First-principles data

Dy4Ba3O9 [R32, #155] by GGA-PBE (remark: 4f moments left out) => magnetization M 0.0 μB per atom
manganese bromide [Pnnm, #58] by r²SCAN+U => calculated smallest direct band-gap energy Eg,dir 3.48 eV; vs observed: MnBr2 (P-3m1): band gap 5.1 eV (film, 2 layers, 1.7 K, scanning tunnelling spectroscopy)
CuMg2La [Cmcm, #63] by r²SCAN => crystal density 4.45 g/cm3, energy relative to competing phases -9 meV per atom, cohesive energy 2.98 eV per atom, total density of states (TDOS) at EF 0.52 per eV per atom
CrVTeBr3 [C2/m] by r²SCAN+U+rVV10 => maximum atomic magnetic moment μ_max 3.19 μ_B, saturation magnetic polarisation Js 0.44 T, abs(P(EF)) 100 %, energy by which FM order is favored over the best competing order 5 meV per magnetic atom
Mn2CO6Se [Pmn2_1, #31] by r²SCAN+U => magnetization M 0.0 μB per atom
VLi3S4 [I-42m, #121] by r²SCAN => formation energy from the elements -1.2 eV per atom
Al5IrOs2 [P4/mmm, #123], without spin polarization by r²SCAN => formation energy from the elements -0.7 eV per atom
BeCuCs2F6 [P2_1/m, #11] by HSE06 => bandgap calculated with the HSE06 hybrid functional 4.75 eV
MnCo3B [Pm-3m] by r²SCAN => formation energy from the elements 0.0 eV per atom
Mg2ScO2(BO3) [P2/m] by GGA-PBE => crystal density 3.29 g/cm3, energy relative to competing phases 16 meV per atom, cohesive energy 6.10 eV per atom
Ir2InPS3 [Ima2, #46] by r²SCAN => crystal density 7.71 g/cm3, energy relative to competing phases 161 meV per atom, cohesive energy 4.68 eV per atom
K2Hg(NO3)4 [I-42m] by r²SCANh => atomic volume 16 Å³/atom
KMn2AsS [Pnma] by r²SCAN => crystal density 3.82 g/cm3, energy relative to competing phases 87 meV per atom, cohesive energy 3.49 eV per atom
CaBa3Se4 [P-3m1, #164] by GGA-PBE => crystal density 4.62 g/cm3, energy relative to competing phases 83 meV per atom, cohesive energy 4.24 eV per atom
Mn3TeI4 [R3m, #160] by r²SCAN+U+rVV10 => stabilization energy of the most stable spin configuration found, collinear or not, relative to the trial's own configuration 3.4 meV per magnetic atom, frozen-geometry noncollinear (NCL) energy gain 3.7 meV per magnetic atom, ∠(Si, Sj) for the closest spins that are neither parallel nor antiparallel 120 deg, E(lowest collinear) − E(noncollinear) 3.1 meV per magnetic atom, noncoplanar energy gain ΔE vs. the lowest collinear or coplanar spin arrangement 0.0 meV per magnetic atom, ΔE = E(FM) − E(lowest order, noncollinear included) 30 meV per magnetic atom
AgBSeS [I212121] by r²SCANh => atomic volume 17 Å³/atom